Simulation summary

When orthorhombic cerium monosilicide (CeSi) [Pnma] is calculated with PBE, the unit-cell parameter a is 8.189 Å, the b is 3.894 Å and the c is 5.861 Å. When CeSi (Pnma) is measured, a = 8.3, b = 3.955, c = 5.952 Å (diffraction, on the paper's own axes).
We ran rVV10 on orthorhombic silicon disulfide [Ibam] and found that its mean atomic volume is 24.2 A^3/atom. In the lab, SiS2 (Ibam) shows a volume of 24.65 Å³/atom (diffraction).
When ZrSiS [P4/nmm] is calculated with r2SCAN0, the mean atomic volume is 16.9 A^3/atom. In experiments on it, the volume is 16.95 Å³/atom (diffraction).
We ran RPA on AuCd-type MoPt (using the r²SCAN-relaxed structure) and found that its cohesive energy is 6.35 eV per atom.